First-principles data

hexagonal Cd2TaAlB8 (space group P6/mmm, #191) (in the Mg2TaAlB8 lattice) was studied in LDA (VWN), where its DOS within ~0.4 eV of EF equals 0.165 states/eV per atom.
rhombohedral Hf5Ga2C3 (space group R-3m, #166) (at 4 gigapascals) was studied in HSE06, where its calculated band gap equals 0.0 eV.
Within r²SCAN, orthorhombic Mg2Cd2S3Te (space group Cmmm, #65) (remark: without LO-TO splitting) is found to have a highest-frequency Γ mode without LO–TO splitting of 258 cm^-1.
trigonal NiCuP2 (space group P-3m1, #164) was studied in PBEsol, where its bulk modulus K equals 151 GPa.
Within HISS, monoclinic PdTaNbS4Se2 (space group Cm, #8) is found to have a calculated band gap of 0.0 eV.
cubic Zn4SO3 (space group P-43m, #215) was studied in PET-OMAD-S (machine-learned potential), where its directionally averaged lattice thermal conductivity κL at room temperature equals 19.56 W/(m K) and its Tr(κL)/3 at room temperature with zero isotopic mass variance equals 20.41 W/(m K).
CdI2-type SiS2 (+0.75% strain applied along the [11-20] axis) was studied in optB88-vdW (remark: without LO-TO splitting), where its highest-frequency Γ mode without LO–TO splitting equals 546 cm^-1. In experiments on unstrained SiS2 (bulk chain structure of edge-sharing tetrahedra, Ibam), the highest zone-centre phonon is 630 cm⁻¹ (Raman).
Within HSEsol, tetragonal Y4Au3Li (space group P4/mmm, #123) (biaxially strained by +2.4% in the (001) plane) is found to have an average volume per atom of 24 Å³ per atom.
Within PET-OMat-S (machine-learned potential), TiIrRuGe (space group I-4m2) (on the lattice of TiIrCoGe) is found to have a lowest zone-centre optic mode frequency (negative when imaginary) of 103.5 cm^-1.
tetragonal Ag3Te2 (space group P4mm, #99) was studied in optB88-vdW, where its DOS within ~0.2 eV of EF equals 0.538 states/eV per atom.
CdLuNO (space group Pmma) was studied in r²SCAN (remark: doubtful), where its orientationally averaged effective hole mass (harmonic average) equals 0.700 mₑ.
Within PET-OMat-S (machine-learned potential), Ta2GeC (space group P63/mmc) is found to have an average volume per atom of 14 Å³ per atom.
Within SevenNet-l3i5 (machine-learned potential), monoclinic In4Br3Cl (space group Cm, #8) is found to have a ΔEf of -0.8 eV/atom.
Cd5Mg3Se4Te4 (space group R3m) was studied in HSE06, where its calculated band gap equals 1.3 eV.
Within PBEsol0, rhombohedral RbRhTe2 (space group R-3m, #166) (in the KRhTe2 lattice) is found to have a calculated band gap of 1.7 eV.
Within optB86b-vdW, CuAl2-type CuIn2 is found to have a ΔEf of 0.0 eV/atom.